Calculated properties

rev-vdW-DF2 run on LuSe5 [Cmcm] finished: atomic volume = 26.6 A^3/atom
r2SCAN+D3(BJ) run on TiSe2 [R-3m], pressure: 8 GPa finished: atomic volume = 20.4 A^3/atom; vs experimental value: TiSe2 (P-3m1) at ambient pressure: volume = 21.80 Å³/atom (diffraction)
DFT (LDA) run on Bi2InSbTe6 [Pm] finished: atomic volume = 31.8 A^3/atom
MACE-MPA-0 (machine-learned potential) run on Fe2Pt5Ni3 [C2/m] finished: atomic volume = 13.7 A^3/atom
SevenNet-0+D3(BJ) (machine-learned potential) run on ordered In0.5Ga0.5BAs2 [P1], under biaxial strain of +0.75% in the (001) plane finished: atomic volume = 18.3 A^3/atom
DFT-PBEsol run on CsPbI3 [Cmcm], under biaxial strain of +0.8% in the (001) plane finished: atomic volume = 44.8 A^3/atom; vs experimental value: unstrained CsPbI3 (Pnma): volume = 44.51 Å³/atom (295 K, diffraction)
DFT (LDA) run on CdB2O4 [I4/m], -3.6% [001] uniaxial strain finished: atomic volume = 9.2 A^3/atom
DFT-HSE06 run on PtPd2Zn6 [C2/m], under biaxial strain of -2.25% in the (001) plane finished: atomic volume = 14.2 A^3/atom
DFT-PBEsol run on ordered In0.25Sc0.75N [Imm2] finished: atomic volume = 13.5 A^3/atom
DFT-PBEsol run on CV2 [Pbcn] finished: atomic volume = 10.7 A^3/atom; vs experimental value: volume = 10.99 Å³/atom (diffraction)
GFN1-xTB (tight binding) run on ordered Ge0.875Si0.125 [P-4m2], under biaxial strain of -2.4% in the (001) plane finished: atomic volume = 23.5 A^3/atom
SevenNet-0 (machine-learned potential) run on NbCo6Ti5 [Cmmm] finished: atomic volume = 13.5 A^3/atom
DFT-r2SCAN run on NbCo3Si4 [R3] finished: atomic volume = 12.2 A^3/atom
DFT-HSE06 run on RbKNaSb [P-3m1] finished: atomic volume = 39.7 A^3/atom
BEEF-vdW run on TiGeSe [P4/nmm], -0.5% [100] uniaxial strain finished: atomic volume = 17.4 A^3/atom
DFT-r2SCAN run on K2SnAs2 [Ibam] finished: atomic volume = 34.0 A^3/atom
DFT-HSE06 run on ψ-Au3In2, under biaxial strain of -0.8% in the (10-10) plane finished: atomic volume = 21.2 A^3/atom
PET-OMAD-S (machine-learned potential) run on NbMoAlC [P-3m1] finished: atomic volume = 13.7 A^3/atom
DFT-HSE06 run on Zr3HfCN3 [P4/mmm] finished: atomic volume = 12.0 A^3/atom
DFT-HSE06 run on V6O [P-31m] finished: atomic volume = 12.2 A^3/atom
PET-OMAD-S (machine-learned potential) run on HfV2C2 [C2/m], C2/m-ordered finished: atomic volume = 11.6 A^3/atom
PET-MAD-S 1.6 (machine-learned potential) run on NbCo2NiSi5 [P3m1], +0.5% uniaxial strain along [1-100] finished: atomic volume = 13.5 A^3/atom
vdW-DF2 run on AgCuF6 [P312] finished: atomic volume = 13.0 A^3/atom
DFT-r2SCAN run on VWB4 [Pmma] finished: atomic volume = 8.3 A^3/atom
MACE-MPA-0 (machine-learned potential) run on VWCN [P3m1], -0.8% uniaxial strain along [1-100] finished: atomic volume = 9.5 A^3/atom
DFT-PBEsol run on zinc-blende MoN finished: atomic volume = 12.2 A^3/atom; vs experimental value: MoN (P63mc): volume = 10.01 Å³/atom (diffraction)
DFT-r2SCAN run on GeC [R3m] finished: atomic volume = 11.9 A^3/atom
DFT-r2SCAN run on Ir12Co2Ni [I4/m], under biaxial strain of -0.8% in the (001) plane (remark: doubtful) finished: atomic volume = 13.6 A^3/atom
MACE-MPA-0 (machine-learned potential) run on ordered Sr0.5Ca0.5Si2O5 [P1] (remark: doubtful) finished: atomic volume = 10.7 A^3/atom
DFT-r2SCAN run on Hg2BeSTe2 [I-4m2] finished: atomic volume = 27.9 A^3/atom
HSE06+D3 run on C7H5P [Pc] finished: atomic volume = 12.4 A^3/atom
DFT-HSE06 run on NpNi2 [Fd-3m] finished: atomic volume = 15.1 A^3/atom; vs experimental value: volume = 14.90 Å³/atom (diffraction)